First-principles data

orthorhombic Cs2LiLaAs2 [#72]
functional: the learned potential PET-MAD, at its own relaxed structure and not DFT's
mean atomic volume of the MLFF-optimized structure: 36.37 A^3/atom
MLIP formation energy (MLIP-relaxed structures): -0.925 eV per atom
MLIP energy above competing phases (MLIP-relaxed structures): 60 meV per atom

tetragonal Hf3Ta3W2Te4 [#99]
functional: the learned potential PET-MAD, at its own relaxed structure and not DFT's
mean atomic volume of the MLFF-optimized structure: 22.09 A^3/atom
MLIP formation energy (MLIP-relaxed structures): -0.379 eV per atom
MLIP energy above competing phases (MLIP-relaxed structures): 174 meV per atom

orthorhombic Hg2VF5 [#74]
functional: the learned potential PET-OMATPES, at its own relaxed structure and not DFT's
mean atomic volume of the MLFF-optimized structure: 21.52 A^3/atom
MLIP formation energy (MLIP-relaxed structures): -2.182 eV per atom
MLIP energy above competing phases (MLIP-relaxed structures): 113 meV per atom

monoclinic LiErMg3O5 [#8]
functional: the learned potential PET-OMat, at its own relaxed structure and not DFT's
mean atomic volume of the MLFF-optimized structure: 10.59 A^3/atom
MLIP formation energy (MLIP-relaxed structures): -2.751 eV per atom
MLIP energy above competing phases (MLIP-relaxed structures): 65 meV per atom

rhombohedral Ca3MgCo2Ni6 [#160]
functional: the learned potential PET-OMATPES, at its own relaxed structure and not DFT's
mean atomic volume of the MLFF-optimized structure: 14.77 A^3/atom
MLIP formation energy (MLIP-relaxed structures): -0.066 eV per atom
MLIP energy above competing phases (MLIP-relaxed structures): 45 meV per atom

cubic ThAuAl [#216]
functional: the learned potential PET-MAD, at its own relaxed structure and not DFT's
mean atomic volume of the MLFF-optimized structure: 25.44 A^3/atom
MLIP formation energy (MLIP-relaxed structures): -0.628 eV per atom
MLIP energy above competing phases (MLIP-relaxed structures): 119 meV per atom

orthorhombic LiFe3Se3 [#59]
functional: the learned potential PET-OMATPES, at its own relaxed structure and not DFT's
mean atomic volume of the MLFF-optimized structure: 19.35 A^3/atom
MLIP formation energy (MLIP-relaxed structures): -0.473 eV per atom
MLIP energy above competing phases (MLIP-relaxed structures): 19 meV per atom

hexagonal ScCl3 [#193]
functional: the learned potential PET-MAD, at its own relaxed structure and not DFT's
mean atomic volume of the MLFF-optimized structure: 28.57 A^3/atom
MLIP formation energy (MLIP-relaxed structures): -2.382 eV per atom
MLIP energy above competing phases (MLIP-relaxed structures): 72 meV per atom
experiment: ScCl3 (R-3): volume 26.11 Å³/atom (293 K, diffraction), formation enthalpy -2.397 eV/atom (298 K)

tetragonal Li4MnN2 [#87]
functional: the learned potential PET-OMATPES, at its own relaxed structure and not DFT's
mean atomic volume of the MLFF-optimized structure: 9.99 A^3/atom
MLIP formation energy (MLIP-relaxed structures): -0.499 eV per atom
MLIP energy above competing phases (MLIP-relaxed structures): 99 meV per atom

trigonal La3SiBi2 [#164]
functional: the learned potential PET-MAD, at its own relaxed structure and not DFT's
mean atomic volume of the MLFF-optimized structure: 34.41 A^3/atom
MLIP formation energy (MLIP-relaxed structures): -1.011 eV per atom
MLIP energy above competing phases (MLIP-relaxed structures): 115 meV per atom

Ti2Ta3HgF2 [C2/m]
functional: the learned potential PET-MAD, at its own relaxed structure and not DFT's
mean atomic volume of the MLFF-optimized structure: 17.02 A^3/atom
MLIP formation energy (MLIP-relaxed structures): -1.172 eV per atom
MLIP energy above competing phases (MLIP-relaxed structures): 89 meV per atom

rhombohedral Li3LaCrN3 [#148]
functional: the learned potential PET-OMATPES, at its own relaxed structure and not DFT's
mean atomic volume of the MLFF-optimized structure: 11.28 A^3/atom
MLIP formation energy (MLIP-relaxed structures): -0.943 eV per atom
MLIP energy above competing phases (MLIP-relaxed structures): 12 meV per atom

hexagonal ScNiRhH6 [#187]
functional: the learned potential PET-OMATPES, at its own relaxed structure and not DFT's
mean atomic volume of the MLFF-optimized structure: 7.61 A^3/atom
MLIP formation energy (MLIP-relaxed structures): -0.230 eV per atom
MLIP energy above competing phases (MLIP-relaxed structures): 122 meV per atom

tetragonal KPd2H2 [#127]
functional: the learned potential PET-MAD, at its own relaxed structure and not DFT's
mean atomic volume of the MLFF-optimized structure: 17.29 A^3/atom
MLIP formation energy (MLIP-relaxed structures): -0.136 eV per atom
MLIP energy above competing phases (MLIP-relaxed structures): 119 meV per atom

rhombohedral Rh3Be4 [#148]
functional: the learned potential PET-MAD, at its own relaxed structure and not DFT's
mean atomic volume of the MLFF-optimized structure: 10.29 A^3/atom
MLIP formation energy (MLIP-relaxed structures): -0.615 eV per atom
MLIP energy above competing phases (MLIP-relaxed structures): -8 meV per atom

tetragonal CuS2 [#82]
functional: the learned potential PET-MAD, at its own relaxed structure and not DFT's
mean atomic volume of the MLFF-optimized structure: 22.95 A^3/atom
MLIP formation energy (MLIP-relaxed structures): 0.010 eV per atom
MLIP energy above competing phases (MLIP-relaxed structures): 192 meV per atom
experiment: CuS2 (P21): volume 15.50 Å³/atom (293 K, diffraction)

orthorhombic Na4CuO2I2 [#69]
functional: the learned potential PET-MAD, at its own relaxed structure and not DFT's
mean atomic volume of the MLFF-optimized structure: 23.06 A^3/atom
MLIP formation energy (MLIP-relaxed structures): -1.276 eV per atom
MLIP energy above competing phases (MLIP-relaxed structures): 77 meV per atom

orthorhombic KAg4Cl2 [#65]
functional: the learned potential PET-MAD, at its own relaxed structure and not DFT's
mean atomic volume of the MLFF-optimized structure: 22.80 A^3/atom
MLIP formation energy (MLIP-relaxed structures): -0.696 eV per atom
MLIP energy above competing phases (MLIP-relaxed structures): 132 meV per atom

cubic Mg6Ni9Zn14 [#225]
functional: the learned potential PET-OMATPES, at its own relaxed structure and not DFT's
mean atomic volume of the MLFF-optimized structure: 13.95 A^3/atom
MLIP formation energy (MLIP-relaxed structures): -0.217 eV per atom
MLIP energy above competing phases (MLIP-relaxed structures): 38 meV per atom

tetragonal YRh4Be4 [#129]
functional: the learned potential PET-MAD, at its own relaxed structure and not DFT's
mean atomic volume of the MLFF-optimized structure: 12.88 A^3/atom
MLIP formation energy (MLIP-relaxed structures): -0.629 eV per atom
MLIP energy above competing phases (MLIP-relaxed structures): 64 meV per atom

K2Fe2GeAs4 [P42/mcm]
functional: the learned potential PET-OMATPES, at its own relaxed structure and not DFT's
mean atomic volume of the MLFF-optimized structure: 24.83 A^3/atom
MLIP formation energy (MLIP-relaxed structures): -0.197 eV per atom
MLIP energy above competing phases (MLIP-relaxed structures): 164 meV per atom

hexagonal NiAl2 [#189]
functional: the learned potential PET-OMATPES, at its own relaxed structure and not DFT's
mean atomic volume of the MLFF-optimized structure: 13.07 A^3/atom
MLIP formation energy (MLIP-relaxed structures): -0.455 eV per atom
MLIP energy above competing phases (MLIP-relaxed structures): 70 meV per atom

rhombohedral Mn2AlOsO6 [#146]
functional: the learned potential PET-OMATPES, at its own relaxed structure and not DFT's
mean atomic volume of the MLFF-optimized structure: 10.53 A^3/atom
MLIP formation energy (MLIP-relaxed structures): -2.010 eV per atom
MLIP energy above competing phases (MLIP-relaxed structures): 97 meV per atom

ZrNiAl2 [Cmcm]
functional: the learned potential PET-OMATPES, at its own relaxed structure and not DFT's
mean atomic volume of the MLFF-optimized structure: 15.63 A^3/atom
MLIP formation energy (MLIP-relaxed structures): -0.667 eV per atom
MLIP energy above competing phases (MLIP-relaxed structures): 14 meV per atom